Calculated properties

[BEEF-vdW] trigonal Ca2Pt6Si3 (space group P31m, No. 157), arsenic on the silicon site, site fraction 1/9: energy of substitution = 0.6 eV
[r2SCAN+D3(BJ)-ATM] AlB2-type ScB2 (space group P6/mmm), Ca substituting for Sc, 1 in 8: energy of substitution = 2.8 eV
[LDA] rhombohedral ordered Cd0.5Hg0.5O (11-20) surface (space group R-3m, No. 166), slab thickness = 7.0 Å: calculated bandgap = 1.0 eV
[PBEsol] Sr2Ir, (110)-oriented slab, thickness of about 8 Å, with substitution of the outermost Ir by Co: DOS within ~0.2 eV of EF = 1.263 states/eV per atom, spin polarization around the Fermi energy = -55.06 %, highest spin moment of any atom = 1.275 μ_B
[r2SCAN] Na3InP2 (space group P21/c), Ge substituting for In (site 1 of 2), 1 in 8: calculated width of the largest electronic gap close to EF = 0.990 eV, calculated E_LUMO − E_HOMO = 0.000 eV; vs measured: undoped Na3InP2 (P21/c): band gap 1.37 eV (powder, UV-Vis reflectance)
[r2SCAN] Mg4RhNi (space group P4/mmm), (110) surface, 11.0 Å film: E_surf = 1.3 J m-2
[HSE06] tetragonal TiZn (1 0 1) surface (space group P4/mmm, No. 123), slab thickness = 18.0 Å: DOS within ~0.2 eV of EF = 0.757 states/eV per atom
[HSE06] alpha-RuP4: shortest interatomic distance = 2.167 angstrom
[BLYP] CoPd4Al5 (space group P4/mmm): DOS within ~0.2 eV of EF = 0.352 states/eV per atom, spin polarization around the Fermi energy = -0.12 %, highest spin moment of any atom = 0.463 μ_B
[PBEsol] Sr2Mg2AgAu3Zn2 (space group C2): formation energy per atom = -0.4 eV atom⁻¹
[PET-OMat-S (machine-learned potential)] orthorhombic PtPd5Cu6 (space group Cmmm, No. 65) (remark: without LO-TO splitting): highest-frequency Γ mode without LO–TO splitting = 221 cm⁻¹
[r2SCAN+rVV10] tetragonal MgMnPd14 (space group P4/mmm, No. 123), neutral palladium vacancy defect (site 4 of 5), 32 atoms per supercell (remark: doubtful): M_tot per cell = 13.37 μ_B
[LDA] LaRhAsO (space group P4/nmm), (100) surface, 8.2 Å film (remark: doubtful: it includes the strain energy of another functional's geometry): E_surf = 1.2 J m-2
[r2SCAN+SOC] cubic La3Sb (space group Pm-3m, No. 221), neutral antimony self-interstitial, 32-atom cell, Sb-rich growth conditions (remark: doubtful: it includes the strain energy of another functional's geometry): defect formation energy = 0.6 eV
[r2SCAN+D3(BJ)] Pt3Al (space group P4/mbm), Sc substituting for Pt (site 3 of 3), 1 in 24: DOS within ~0.4 eV of EF = 0.409 states/eV per atom
[LDA] TiCo3, (0001)-oriented slab, thickness of about 8 Å, with substitution of the outermost Ti by Ta: DOS within ~0.2 eV of EF = 1.140 states/eV per atom, spin polarization around the Fermi energy = -43.18 %, highest spin moment of any atom = 1.106 μ_B